Calculated properties

We ran WC on BaSrHf₂O₆ [P4/mmm] (at 12 GPa) and found that its theoretical E_g^dir is 3.871 eV.

We ran HSE06@PBE on In₂GaAlS₆ [Cm] and found that its theoretical E_g^dir is 2.284 eV.

We ran GW (G₀W₀@PBE) on W2Mo2S5Se3 [Cm] and found that its theoretical E_g^dir is 1.663 eV.

When Ga2AlN3 [P3m1] (at 12 GPa) is calculated with HSE06@PBE, the theoretical E_g^dir is 3.900 eV. Experiment gives Ga2AlN3 (alloy, P63mc) a band gap of 4.09 eV (film, photoluminescence peak).